Task: estimate the MACE-MPA-0 (machine-learned potential) result for AuIrS4 [P2/m].
Answer: volume 19.2 Å³ per atom

Q: What does PBEsol give for AlCs2FH4 [P4/mmm]?
A: The median energy of the optical transitions is 8.247 eV.

Task: estimate the r2SCAN+rVV10 result for C6HBr2N3O6 [C2] (remark: doubtful).
Answer: mean electron effective mass 3.76 electron masses

Q: What does M06-SX give for Ag3NbS3Se [R3m]?
A: The volume is 28.1 Å³ per atom.

Task: estimate the PBEsol result for As4MgSn2Zn [Ama2].
Answer: energy relative to the I-4 order 27.20 meV/atom

Q: What does MACE-MPA-0 (machine-learned potential) give for CdKPrSe3 [Cmcm]?
A: The lowest optical phonon at the zone centre (negative if imaginary) is 36.24 cm⁻¹.

Q: What does HSEsol give for MgNi2O4 [Fd-3m]?
A: The largest spin moment on one atom is 1.143 μB.

Task: estimate the SCAN0 result for MnCO3 (manganous carbonate) [P2/c] (↑↑ spin arrangement).
Answer: net magnetic moment 1.00 μB per atom

Q: What does HSE06+D3 give for C10H9N3 [P-1]?
A: The longest distance from N to its first shell of neighbours is 1.451 Å.

Q: What does SOGGA give for MgFeIr2 [Fm-3m]?
A: The density of states within about 0.2 eV of the Fermi level is 0.515 states/eV per atom, the mean Fermi velocity is 3.994 10⁵ m/s, the spin polarisation near the Fermi level is 71.56 % and the largest spin moment on one atom is 3.091 μB.

Q: What does MACE-MPA-0 (machine-learned potential) give for V8Cr [I4/mmm]?
A: The volume is 13.0 Å³ per atom.

Q: What does LDA give for C2F3N [P21/c] (at 1.5 GPa) (remark: doubtful)?
A: The hole mass (harmonic mean over directions) is 7.543 m_e.

Q: What does LDA give for MnFePtNi [P4mm] (at 12 GPa) (remark: not the ground state; doubtful: the cell's symmetry or starting geometry may have kept it from a lower structure)?
A: The net magnetic moment is 1.17 μB per atom.

Q: What does PBEsol give for Ni3Sb2 [Ibam] (biaxially strained by +2% in the (001) plane)?
A: The volume is 15.8 Å³ per atom.

Q: What does r2SCAN give for As3B2In4N3 [P3m1]?
A: The formation energy is 0.30 eV per atom.

Task: estimate the HSE06 result for Be2Cd4HgMgTe8 [Imm2] (applied [001]–[010] shear of +1.2%).
Answer: calculated band gap 1.69 eV

Q: What does MACE-MPA-0+D3(BJ) (machine-learned potential) give for C3H20Cl2N2O5Pt [P-1] (at 1 GPa) (remark: without LO-TO splitting)?
A: The highest zone-center phonon frequency is 3679 cm⁻¹.

Q: What does LDA give for low quartz (silicon(IV) oxide)?
A: The volume is 12.2 Å³ per atom.
In experiments on it, the volume is 12.54 Å³/atom (diffraction).

Task: estimate the AM05 result for CrMoO6V2 [R3].
Answer: net magnetic moment 0.07 μB per atom

Task: estimate the rVV10 result for C12H16NiO2Se8 [P-1] (at the lattice parameters of C12H16NiO2S8).
Answer: mean electron effective mass 1.42 electron masses

Q: What does PBEsol+U+SOC give for RbPrS2 [R-3m] (+0.75% biaxial strain in the (0001) plane)?
A: The net magnetic moment is 0.48 μB per atom.

Task: estimate the PBEsol result for Nb3Ru [Pm-3n].
Answer: density of states within about 0.2 eV of the Fermi level 0.726 states/eV per atom

Q: What does vdW-DF-C09 give for tetragonal BaTiO3 [P4mm] (+2.4% uniaxial strain along [110])?
A: The volume is 12.9 Å³ per atom.
Measurements on unstrained BaTiO3 (P4mm) find a volume of 12.86 Å³/atom (diffraction).

Task: estimate the HSE06 result for wolframite indium orthotantalate (biaxially strained by +0.5% in the (001) plane).
Answer: calculated smallest direct gap 5.476 eV, energy relative to the unstrained cell 0.458 meV/atom and mean in-plane stress, positive in tension 1.485 GPa

Q: What does PBEsol give for F3GaH3N [Aem2] (biaxially strained by +0.75% in the (010) plane)?
A: The mean electron effective mass is 0.54 electron masses.

Q: What does PBEsol give for InN2SiTi4 [P-6m2]?
A: The volume is 13.0 Å³ per atom.

Q: What does PBEsol give for Ag2Pb3 [P63/mmc]?
A: The lowest optical phonon at the zone centre (negative if imaginary) is 27.98 cm⁻¹.

Task: estimate the r2SCAN result for KCuH3 [I4/mmm] (on the lattice of KAuH3).
Answer: elastic constant C44 12.20 GPa, Poisson's ratio (Hill average) 0.042, longitudinal speed of sound in a polycrystal 2.850 km/s, transverse speed of sound in a polycrystal 1.971 km/s and elastic Debye temperature 262.7 K

Task: estimate the MACE-MPA-0 (machine-learned potential) result for Mo4NiPt2Ru [Amm2].
Answer: volume 14.6 Å³ per atom

Q: What does HSE06 give for Au2GaSn2 [Cmc21] (+1.2% uniaxial strain along [010])?
A: The volume is 24.3 Å³ per atom.

Task: estimate the MS2 result for MoNiRu2 [P4/mmm].
Answer: calculated band gap 0.00 eV

Q: What does HSE06 give for HfN2Zn [P3m1]?
A: The bulk modulus is 199 GPa.